Calculations on Li substituting for Si (6-fold site) in BaSi4O9 [P-6c2] (1 in 8) with TASK yield a theoretical largest spacing between adjacent energy levels near the Fermi level of 6.810 eV and a theoretical E_LUMO − E_HOMO of 0.000 eV. With HSE, we obtain for gallium-site magnesium (site 2 of 3) in In₂Ga₃P₃As₂ [Cm, #8] (substitution level 1/9) a theoretical largest spacing between adjacent energy levels near the Fermi level of 1.062 eV and a theoretical E_LUMO − E_HOMO of 0.000 eV. Calculations on BaTiP2S8 [P-3] with evGW0@PBEsol yield a theoretical largest spacing between adjacent energy levels near the Fermi level of 2.074 eV and a theoretical E_LUMO − E_HOMO of 2.074 eV. With HSE, we obtain for copper-site zinc (9-fold site) in KCu₃Se₂ [C2/m, #12] (substitution level 1/18) a theoretical largest spacing between adjacent energy levels near the Fermi level of 0.707 eV and a theoretical E_LUMO − E_HOMO of 0.000 eV. With r²SCAN+D3(BJ)-ATM, we obtain for thallium-site tin (site 1 of 2) in RbTlBr₃ [R3̄, #148] (substitution level 1/6) a theoretical largest spacing between adjacent energy levels near the Fermi level of 1.935 eV and a theoretical E_LUMO − E_HOMO of 0.000 eV. With r²SCAN, we obtain for tin-site silicon in Mg₃CdSn₂O₈ [C2/m, #12] (substitution level 1/4) a theoretical largest spacing between adjacent energy levels near the Fermi level of 2.156 eV and a theoretical E_LUMO − E_HOMO of 2.156 eV. With HSE, we obtain for a neutral vacant phosphorus site (next to 1 Ga and 3 In) in In₅GaP₆ [C222, #21] (24-site supercell) a theoretical largest spacing between adjacent energy levels near the Fermi level of 0.693 eV and a theoretical E_LUMO − E_HOMO of 0.000 eV. Calculations on S substituting for Se (site 2 of 10) in WMo4Se10 [Cm] (1 in 20) with B3LYP yield a theoretical largest spacing between adjacent energy levels near the Fermi level of 1.854 eV and a theoretical E_LUMO − E_HOMO of 1.854 eV. When undoped Mo0.8W0.2Se2 (alloy, P63/mmc) is measured, the smallest direct gap is 1.55 eV (single crystal, 300 K, A exciton transition energy, exciton binding not added, piezoreflectance). Calculations on IrIn₂BiO₈ [Cmmm, #65] with r²SCANh (remark: not the ground state; doubtful) yield a theoretical largest spacing between adjacent energy levels near the Fermi level of 1.177 eV. With optB88-vdW, we obtain for CsH₆AsC₂Se₂ [C2/c, #15] a theoretical largest spacing between adjacent energy levels near the Fermi level of 2.352 eV and a theoretical E_LUMO − E_HOMO of 2.352 eV. With HSE, we obtain for sulfur-site chlorine in Sr₂Cu₂ZnO₂S₂ [I4/mmm, #139] (10% Cl doping) a theoretical largest spacing between adjacent energy levels near the Fermi level of 2.112 eV and a theoretical E_LUMO − E_HOMO of 0.000 eV. Experimentally, undoped Sr2Cu2ZnO2S2 (I4/mmm) has a band gap of 2.7 eV. Calculations on Ag₂BiO₃ [Pnn2, #34] with r²SCAN yield a theoretical largest spacing between adjacent energy levels near the Fermi level of 0.987 eV and a theoretical E_LUMO − E_HOMO of 0.980 eV. In experiments on Ag2BiO3 (Pnn2), the band gap is 1.25 eV (orthorhombic Pnn2, ceramic, spectroscopic ellipsometry). Calculations on GeSi₄O₁₀ [F222, #22] with HLE16 yield a theoretical largest spacing between adjacent energy levels near the Fermi level of 6.215 eV and a theoretical E_LUMO − E_HOMO of 6.215 eV. With HSE, we obtain for silicon-site tin in Zn₂GeSiP₄ [I4̄, #82] (substitution level 1/4) a theoretical largest spacing between adjacent energy levels near the Fermi level of 1.927 eV and a theoretical E_LUMO − E_HOMO of 1.927 eV. With vdW-DF2, we obtain for tin-site germanium (site 5 of 5) in Sn₅S₉Se [P3m1, #156] (substitution level 1/15) a theoretical largest spacing between adjacent energy levels near the Fermi level of 0.505 eV and a theoretical E_LUMO − E_HOMO of 0.505 eV. With r²SCAN+rVV10, we obtain for copper-site zinc in CaScCuSe₃ [Cmcm, #63] (substitution level 1/6) a theoretical largest spacing between adjacent energy levels near the Fermi level of 1.030 eV and a theoretical E_LUMO − E_HOMO of 0.000 eV. With HSE, we obtain for RbCl [R3m] a theoretical largest spacing between adjacent energy levels near the Fermi level of 6.092 eV and a theoretical E_LUMO − E_HOMO of 6.092 eV. In experiments on RbCl (rock salt, Fm-3m), the band gap is 8.5 eV (mostly low-temperature values). Calculations on yttrium-site lead in perovskite LaYO₃ (substitution level 1/8) with HSE yield a theoretical largest spacing between adjacent energy levels near the Fermi level of 2.483 eV, a theoretical E_LUMO − E_HOMO of 0.674 eV, a net spin magnetic moment per cell of 0.999 μB and a largest single-site spin moment (m_max) of 0.292 μB. Calculations on In4P2AsSb [I-4] with HSE yield a theoretical largest spacing between adjacent energy levels near the Fermi level of 0.791 eV and a theoretical E_LUMO − E_HOMO of 0.791 eV. With GW (G0W0 from r²SCAN), we obtain for Cu₂ZnSiS₄ [Pmn2₁, #31] a theoretical largest spacing between adjacent energy levels near the Fermi level of 2.221 eV and a theoretical E_LUMO − E_HOMO of 2.221 eV. In experiments on it, the band gap is 2.94 eV (orthorhombic, wurtzite-derived). Calculations on Ag₂SnGeBr₆ [R3, #146] with r²SCAN yield a theoretical largest spacing between adjacent energy levels near the Fermi level of 2.950 eV and a theoretical E_LUMO − E_HOMO of 2.950 eV. With PBE0-1/3, we obtain for oxygen-site sulfur (next to 1 Hf and 2 V) in V₄HfTiO₁₀ [Amm2, #38] (substitution level 1/30) a theoretical largest spacing between adjacent energy levels near the Fermi level of 4.183 eV, a theoretical E_LUMO − E_HOMO of 4.183 eV, a net spin magnetic moment per cell of 24 μB and a largest single-site spin moment (m_max) of 1.660 μB. Calculations on In substituting for Ga in chalcopyrite AgGaS2 [I-42d] (1 in 8) with HSE yield a theoretical largest spacing between adjacent energy levels near the Fermi level of 2.124 eV and a theoretical E_LUMO − E_HOMO of 2.124 eV. In the lab, undoped AgGaS2 (chalcopyrite, I-42d) shows a band gap of 2.55 eV. With CAM-B3LYP, we obtain for a neutral vacant germanium site in LaAlGeO₅ [C2/c, #15] (48-site supercell) a theoretical largest spacing between adjacent energy levels near the Fermi level of 8.848 eV and a theoretical E_LUMO − E_HOMO of 8.848 eV. With GW (G0W0 from r²SCAN), we obtain for neutral selenium on the sulfur site (site 2 of 2) in Pb₈S₄Se₃Te [P1̄, #2] (32-site supercell) a theoretical largest spacing between adjacent energy levels near the Fermi level of 0.756 eV and a theoretical E_LUMO − E_HOMO of 0.756 eV. Calculations on cadmium-site gold (site 2 of 2) in MgCd₂Zn₃Se₆ [Cm, #8] (substitution level 1/6) with r²SCAN yield a theoretical largest spacing between adjacent energy levels near the Fermi level of 1.301 eV and a theoretical E_LUMO − E_HOMO of 0.000 eV. With r²SCAN, we obtain for a neutral vacant sulfur site (site 1 of 8) in a sheet of HfZr₂TiS₈ (36-site supercell) a theoretical largest spacing between adjacent energy levels near the Fermi level of 1.527 eV and a theoretical E_LUMO − E_HOMO of 0.000 eV. With LAK, we obtain for aluminum-site indium (site 1 of 2) in Ga₂Al₃N₅ [I4/mmm, #139] (substitution level 1/15) a theoretical largest spacing between adjacent energy levels near the Fermi level of 2.822 eV and a theoretical E_LUMO − E_HOMO of 2.822 eV. Experimentally, Al0.6Ga0.4N (alloy, wurtzite, P63mc) has a band gap of 4.72 eV (film, 295 K, optical transmission). Calculations on Sn5PbSiO8 [P-4m2] (middle pair) with HSE yield a theoretical largest spacing between adjacent energy levels near the Fermi level of 2.050 eV and a theoretical E_LUMO − E_HOMO of 2.050 eV. With HSE, we obtain for NaRaIrH₆ [F4̄3m, #216] a theoretical largest spacing between adjacent energy levels near the Fermi level of 4.524 eV and a theoretical E_LUMO − E_HOMO of 4.524 eV. Calculations on nitrogen-site carbon (site 1 of 4) in GaAl₄BN₆ [P3, #143] (substitution level 1/18) with DD-r²SCANH yield a theoretical largest spacing between adjacent energy levels near the Fermi level of 4.032 eV, a theoretical E_LUMO − E_HOMO of 0.000 eV, a net spin magnetic moment per cell of 1 μB and a largest single-site spin moment (m_max) of 0.366 μB. With HSE, we obtain for Cu₃TaTe₄ [P4̄3m, #215] a theoretical largest spacing between adjacent energy levels near the Fermi level of 1.788 eV and a theoretical E_LUMO − E_HOMO of 1.788 eV.